Calculated properties

Mg4Zn3O7 [R3m]
functional: CHGNet 0.3.0 (machine-learned potential)
mean atomic volume: 9.9 Å^3/atom

FeMnNiPt [P4mm], -2.4% biaxial strain in the (110) plane
functional: revTPSS
net magnetization: 1.88 μB per atom

ordered Na0.5Li0.5Mn2S4 [F-43m]
functional: MACE-MPA-0 (machine-learned potential)
bulk modulus B0: 56 GPa

BiGaInN [P3m1]
functional: rev-vdW-DF2
mean atomic volume: 23.2 Å^3/atom

HfZrTi2O8 [Pm]
functional: r2SCAN
cell length a: 5.290 angstrom
unit-cell edge length b: 3.392 angstrom
length of lattice vector c: 7.399 angstrom
density ρ: 6.340 g/cc
average nearest-neighbor distance: 1.977 angstrom
conventional unit cell angle β: 103.3 deg

BiO4Sb [Cmmm], on the lattice of BiVO4
functional: PBEsol
average electron effective mass: 0.59 m0

ordered GeS0.5Se0.5, two-dimensional (2D) nanosheet
functional: PBEsol
remark: doubtful
average electron effective mass: 0.20 m0

L12 FePd3
functional: TPSS
net magnetization: 1.09 μB per atom
experimental value: saturation moment per atom 1.09 μB (Cu3Au type, 0 K, ordered state)

Bi2LaLiO7 [I-4m2]
functional: LDA
cell length a: 4.029 angstrom
length of lattice vector c: 19.63 angstrom
density ρ: 7.042 g/cc
average nearest-neighbor distance: 2.117 angstrom
shortest bond length from La to its first coordination sphere: 2.579 angstrom
largest La–ligand distance in the first coordination shell: 2.849 angstrom

alpha-BeCl2 [Ibam], -1% biaxial strain in the (100) plane
functional: GLLB-SC
average electron effective mass: 0.66 m0

GaGe2S5Sb, two-dimensional (2D) nanosheet, on the lattice of ScGe2SbS5
functional: PBEsol
calculated lowest direct band-gap energy E_dir: 0.732 eV

BeBr2 [P3_121]
functional: r2SCAN
remark: without LO-TO splitting
highest phonon wavenumber at q = 0 (without LO–TO splitting): 529 cm⁻¹
experimental value: BeBr2 (Ibam): highest zone-centre phonon 585 cm⁻¹ (powder, Raman spectroscopy)